First-principles data

Pt3Cu (space group P-6m2) was studied in PET-OMAD-S (machine-learned potential), where its V/N equals 14 A^3/atom.
Within DFT-LDA, Cu (space group Fm-3m) (-2.25% biaxial strain in the (001) plane, other dimensions held) is found to have a bulk resistivity × MFP, basal plane of 6.116 10⁻¹⁶ Ω m², an out-of-plane (c-axis) ρλ product of 6.064 10⁻¹⁶ Ω m², a strain energy of 17.16 meV atom⁻¹ and a ⟨σ_∥⟩ (tension positive) of -11.97 GPa.
Within r2SCAN meta-GGA, GeO₂ (space group #141) is found to have a computed smallest direct gap of 3.550 eV. When GeO2 (rutile, P42/mnm) is measured, the band gap is 4.68 eV (10 K, optical absorption).
CdZnSe₂ (space group #115) (-2% uniaxial strain along [001]) was studied in GGA-PBEsol, where its a equals 4.156 Å, its unit-cell edge length c equals 5.797 Å, its mass density equals 5.567 g/cc, its average distance from each atom to its closest neighbor equals 2.496 Å, its shortest center-to-vertex distance in the Zn coordination polyhedron equals 2.457 Å and its longest Zn bond length in the first coordination shell equals 2.457 Å.
Within DFT-LDA, AuCd-type MoPt (+0.75% biaxial strain in the (010) plane) is found to have a density of states within about 0.2 eV of the Fermi energy of 0.695 states/eV per atom, an average v_F of 3.966 10⁵ m/s, a strain energy of 2.869 meV atom⁻¹ and a ⟨σ_∥⟩ (tension positive) of 4.976 GPa.
SnS₂ (space group #122) was studied in MS2, where its CBM effective mass equals 0.39 m0.
Within PET-OMat-S+D3(BJ) (machine-learned potential), TiCoBi (space group #216) is found to have a bulk elastic modulus of 136 GPa.
β-CsCl was studied in GGA-PBEsol, where its Voigt–Reuss–Hill shear modulus equals 6.72 GPa, its Young's modulus E in the Hill approximation equals 17.53 GPa, its elastic constant C11 equals 34.52 GPa, its elastic constant C12 equals 5.08 GPa, its elastic constant C44 equals 3.73 GPa and its max. Γ phonon freq. (computed cell) equals 107.1 cm^-1. In the lab, CsCl (Pm-3m) shows a shear modulus of 10.1 GPa (298 K, Hill average of single-crystal elastic constants, ultrasonic). In the lab, CsCl (cubic, Pm-3m) shows a Young's modulus of 25 GPa (polycrystal, 293 K).
Within PET-OMAD-S (machine-learned potential), akimotoite (MgSiO3) (space group R-3) is found to have a Voigt–Reuss–Hill shear modulus of 124.7 GPa, a Young's modulus E in the Hill approximation of 308.9 GPa, an elastic constant C11 of 427.1 GPa, an elastic constant C12 of 142.1 GPa, an elastic constant C13 of 76.69 GPa and an elastic constant C33 of 346.7 GPa. In experiments on it, the shear modulus is 132 GPa (ilmenite, 298 K, Voigt-Reuss-Hill average), the C11 is 472 GPa (ilmenite structure, 298 K), the C12 is 153 GPa (single crystal, Brillouin spectroscopy at room conditions), the C13 is 70 GPa (ilmenite, single crystal) and the C33 is 382 GPa (ilmenite structure, 298 K). In experiments on MgSiO3 (phase not stated), the Young's modulus is 90 GPa (ceramic).
Within PET-OMAD-S (machine-learned potential), YPd₂Si₂ (space group #139) is found to have a Voigt–Reuss–Hill shear modulus of 52.55 GPa, a Young's modulus E in the Hill approximation of 139.4 GPa, an elastic constant C11 of 191.0 GPa, an elastic constant C12 of 77.38 GPa, an elastic constant C13 of 118.7 GPa and an elastic constant C33 of 208.7 GPa.
Within PBE+rVV10L, rock-salt SnSb (space group Fm-3m) is found to have a density of states within about 0.2 eV of the Fermi energy of 0.460 states/eV per atom, an average v_F of 13.29 10⁵ m/s, a Voigt–Reuss–Hill shear modulus of 26.40 GPa, a Young's modulus E in the Hill approximation of 68.35 GPa, an elastic constant C11 of 132.0 GPa and an elastic constant C12 of 17.19 GPa.
α-Al (+1.6% biaxial strain in the (111) plane, other dimensions held) was studied in EAM (force field), where its strain energy equals 4.673 meV atom⁻¹ and its ⟨σ_∥⟩ (tension positive) equals 2.761 GPa.
TiWN₂ (space group #187) (on the lattice of HfWN2) was studied in PET-OMat-S (machine-learned potential) (remark: without LO-TO splitting), where its highest Γ-point phonon frequency equals 539 cm^-1.
Within PET-OMat-S (machine-learned potential), GaBP2 (space group P3m1) is found to have a V/N of 16 A^3/atom.
Within r2SCAN meta-GGA, InAlNSb (space group R3m) is found to have an out-of-plane (c-axis) ρλ product of 65.34 10⁻¹⁶ Ω m².
cubic Li₃Bi was studied in GW (G0W0@PBE), where its computed smallest direct gap equals 1.782 eV.
LaIn3 (space group Pm-3m) was studied in MACE-MPA-0 (machine-learned potential) (remark: without LO-TO splitting), where its highest Γ-point phonon frequency equals 133 cm^-1.
Within r2SCAN+SOC, CaZn₂Sb₂ (space group #164) (+2% biaxial strain in the (0001) plane) (remark: doubtful) is found to have a density of states within about 0.2 eV of the Fermi energy of 0.032 states/eV per atom.
Within GGA-PBEsol, LuBi2O4I (space group P4/mmm) is found to have a computed E_g of 1.4 eV.
Au (space group #225) (+3% biaxial strain in the (110) plane) was studied in BLYP (remark: doubtful), where its strain energy equals 11.30 meV atom⁻¹.
Within GGA-PBEsol, HfTi3B8 (space group P6/mmm) is found to have a V/N of 9 A^3/atom.
Within r2SCAN meta-GGA, InAlSi (space group #216) (on the lattice of LiAlSi) is found to have a density of states within about 0.2 eV of the Fermi energy of 0.336 states/eV per atom and an average v_F of 9.354 10⁵ m/s.
BeCdSSe (space group #156) (-2.25% biaxial strain in the (0001) plane) was studied in GGA-PBEsol, where its a equals 3.712 Å, its unit-cell edge length c equals 6.658 Å, its mass density equals 4.859 g/cc, its average distance from each atom to its closest neighbor equals 2.270 Å, its shortest center-to-vertex distance in the Se coordination polyhedron equals 2.191 Å and its longest Se bond length in the first coordination shell equals 2.191 Å.
Within DFT-LDA, NaInSe₂ (space group #166) (at 4 GPa) is found to have a V/N of 21 A^3/atom. When NaInSe2 (R-3m) at ambient pressure is measured, the volume is 23.79 Å³/atom (diffraction).